First-principles data

formula, space group, system, theory, remark, atomic volume [A^3/atom], observed
ZrVN, P3m1, -, r²SCAN, -, 13.3, -
ZrAgGa2, P4/mmm, (001) in-plane biaxial strain of -1.5%, GGA-PBEsol, -, 16.8, -
Ti2MoPd, Fm-3m, -, r²SCAN, -, 15.4, -
MgLaCuP2, P3m1, (11-20) in-plane biaxial strain of -1.6%, OFR2, -, 19.7, -
K2AuCuS2, C2/m, -, PET-OMat-S+D3(BJ) (machine-learned potential), -, 27.6, -
AuInAg2, P4mm, -, MACE-MPA-0 (machine-learned potential), -, 19.4, -
LiMgTeI, P3m1, -, r²SCAN, -, 30.8, -
ZnHfSb, P4/nmm, -, r²SCAN, -, 21.1, -
TaCrIr10, C2/m, -, GGA-PBEsol, -, 14.1, -
NbIr3, Pm-3m, [111] axis strained uniaxially by +1%, HSE, -, 14.7, unstrained NbIr3 (Pm-3m): volume = 14.72 Å³/atom (diffraction)
Ti3TaGa2C2, P3m1, -, r2SCAN+D3(BJ)-ATM+SOC, -, 13.6, -
IrRh, R-3m, -, TM, -, 13.9, -
half-Heusler TiPtGe, F-43m, +1.6% biaxial strain in the (001) plane, AM05, -, 17.6, -
Ta5Mo, P2/m, -, GGA-PBEsol, -, 17.2, -
Zr2FePd, P4/mmm, -, GGA-PBEsol, -, 16.8, -
Ba2NiSeO6, Fm-3m, -, PET-OMat-S (machine-learned potential), not the ground state, 13.1, -
Al2NP, P-4m2, -0.8% uniaxial strain along [100], GGA-PBEsol, -, 14.7, -
Bi4S4Br2ICl, Fmm2, -, rev-vdW-DF2, -, 32.4, -
Zn3Hg3Se2S4, Cm, -, HSE, -, 23.9, -
KCd2GaSe4, I-4, -, PET-OMat-S (machine-learned potential), -, 31.3, -
ScIn3GaN5, R3m, -0.75% biaxial strain in the (0001) plane, r²SCAN, -, 14.4, -
LiAgGa2Se4, I-4, -, r2SCAN+D3(BJ), -, 23.6, -
Pt4Pd, R-3m, -, EAM (force field), -, 14.9, -
Sr4HfGe3O12, P-1, -, GGA-PBEsol, -, 11.6, -
Cu5In, C2/m, -, DFT-LDA, -, 12.4, -
WTiC, P-3m1, -, r²SCAN, -, 12.6, -
CuZnAs, Cmcm, -, rVV10, -, 17.1, -
LiCuAl2S4, I-4, -, GGA-PBEsol, -, 18.7, -
Sr5N2S2, C2/m, -, HSE, -, 25.1, -
HfSnS2Te2, P3m1, -, DFT-LDA, -, 24.8, -
Ti2TaNbCu8, C2/m, (010) in-plane biaxial strain of -2%, HSE, -, 13.0, -
ThOI2, Cm, -, DFT-LDA, -, 27.3, -